In experiments on Cs3BP2 (C2/c), the volume is 36.78 Å³/atom (diffraction). r²SCAN+rVV10 predicts that Cs₃BP₂ (space group C2/c) has a volume of 36 A^3/atom.
r²SCAN+U predicts that SrMnOF₄ (space group Imma) has a calculated Eg (direct) of 2.27 eV.
DFT-r2SCAN gives La₂Rh₂Bi (space group P6₃/mmc) a net spin moment of 0.2 μ_B/atom.
DFT-HSE06 gives Ba3ZrO5 (space group Immm) a formation energy per atom of -3.0 eV/atom.
DFT-PBE predicts that vacancy-ordered double perovskite K₂TeI₆ (space group P2₁/c) has a volume of 46 A^3/atom.
DFT-r2SCAN gives RbSc(SO₄)₂ (space group C2/m) a mass density of 2.85 g/cc, a formation energy with respect to competing phases of -22 meV atom⁻¹ and a cohesive energy per atom of 5.00 eV/atom.
DFT-HSE06 gives CaMg2F6 (space group P63/mcm) a calculated energy gap of 9.4 eV.
an independent-particle absorption spectrum (r²SCAN, shifted to G0W0's gap) gives Rb₂Li₂SnO₄ (space group P-1) (gap: G0W0, wavelength: 589, thickness: 500) a calculated absorption onset offset E_onset − Eg of 0.12 eV, a n at 589 nm of 1.67 and a Δn(589 nm) of 0.058.
DFT-PBE predicts that chalcopyrite ZnGeP₂ has a net spin moment of 0.0 μ_B/atom.
DFT-HSE06 gives WSe₃ (space group Ama2) a calculated energy gap of 1.1 eV.
DFT-PBE gives Rb₂HfBr₆ (space group Fm-3m) a net spin moment of 0.0 μ_B/atom.
DFT-r2SCAN predicts that LiOsIF5 (space group P4/n) has a maximum magnetic moment on an individual atom of 1.27 μ_B, a μ0M of 0.00 T and an energy of the lowest non-ferromagnetic order relative to the ferromagnetic state of -10 meV per magnetic atom.